formula & symmetry & method & phonon-limited resistivity at 300 K [μΩ cm] & measured \\
\hline
CaYPd4Au2 & I4/mmm & DFT (r2SCAN) & 5 & - \\
Ta2GaC MAX phase & P63/mmc & DFT-PBEsol & 18 & - \\
YbCuAs & P6_3/mmc & DFT (r2SCAN) & 49 & - \\
LiIr & P6_3/mmc & DFT (r2SCAN) & 11 & - \\
BaIn2 & Imma & DFT (r2SCAN) & 44 & - \\
La3InI3 & Pm-3m & DFT (r2SCAN) & 38 & - \\
LaNi2RuB2 & Cccm & DFT-PBEsol & 27 & - \\
NaOs2P2 & I4/mmm & DFT (r2SCAN) & 38 & - \\
NiPtCuAl & P4/nmm & DFT (r2SCAN) & 6 & - \\
NaCl-type PaAs & - & DFT-PBEsol & 9 & - \\
HfZrAu2Ga2 & P-6m2 & DFT (r2SCAN) & 54 & - \\
ordered Zr0.5Ti1.5As & P4/mmm & DFT (r2SCAN) & 25 & - \\
rock-salt YBi & Fm-3m & DFT (r2SCAN) & 27 & resistivity = 20 μΩ cm (single crystal, 300 K, four-probe) \\